First-principles data

crystal & space group & case & method & remark & result & expt. \\
\hline
cubic K$_{2}$PtH$_{6}$ & Fm-3m, #225 & - & TPSS & - & theoretical band-gap energy 4.43 eV & - \\
rhombohedral Zr$_{2}$FeCu$_{3}$ & R-3m, #166 & - & PBEsol & doubtful & volume 14.1 Å³/atom & - \\
GeBi2As2I2 & R-3m & - & r²SCAN+rVV10 & - & theoretical band-gap energy 0.29 eV & - \\
Ba2ZrTiO6 & P4/mmm & +2% biaxial strain in the (110) plane & GLLB-SC & - & theoretical direct gap E$_{g}$,dir 4.385 eV & - \\
Ni3Cu5 & Cm & +0.75% biaxial strain in the (001) plane & PBEsol & - & theoretical band-gap energy 0.00 eV & - \\
ZnCr2O4 & I41/amd & - & rigid-ion Morse (force field) & doubtful & volume 10.4 Å³/atom & ZnCr2O4 (Fd-3m): volume = 10.32 Å³/atom (298 K, diffraction) \\
rhombohedral SrMgOS & R3m, #160 & - & LDA & - & theoretical direct gap E$_{g}$,dir 2.070 eV & - \\
trigonal PbCdS$_{2}$ & P3m1, #156 & - & rSCAN & - & E$_{form}$ -0.59 eV per atom & - \\